According to PET-OMAD-S (machine-learned potential), cubic MgScSnZn (space group F-43m) has an atomic volume of 19.9 Å^3/atom.
At the r²SCAN level, tetragonal F5HgRb2 (space group P4/mmm) shows an atomic volume of 20.8 Å^3/atom.
At the PBEsol level, MnHgCl2 (space group C2/m) (+2.4% biaxial strain in the (010) plane) shows an atomic volume of 26.6 Å^3/atom.
Measurements on SiS2 (Ibam) find a volume of 24.96 Å³/atom (diffraction). According to r²SCAN+D4, orthorhombic silicon(IV) sulfide has an atomic volume of 24.5 Å^3/atom.
According to AM05, cubic ordered Mg0.25Hg0.75O (space group P-43m) has an atomic volume of 16.2 Å^3/atom.
According to PBEsol, tetragonal Cl3Li7O2 (space group I4/mmm) (under an applied pressure of 3 GPa) has an atomic volume of 11.7 Å^3/atom.
According to PBEsol, monoclinic MoTaW2 (space group Pm) has an atomic volume of 16.0 Å^3/atom.
At the PET-OMat-S (machine-learned potential) level, MgAlInS4 (space group P222) shows an atomic volume of 24.0 Å^3/atom.
At the r²SCAN level, orthorhombic AlGa2Sb3 (space group Cmc21) shows an atomic volume of 29.0 Å^3/atom.
At the LDA level, Cs3RbAs4H4 (space group P1) (at 2 GPa) shows an atomic volume of 22.5 Å^3/atom.
According to LDA, CuAg2VTe4 (space group P-42m) has an atomic volume of 26.9 Å^3/atom.
According to LDA, orthorhombic ordered Sn0.5Ge0.5S0.5Se0.5 (space group Pmmn) (under an applied pressure of 1 GPa) has an atomic volume of 21.8 Å^3/atom.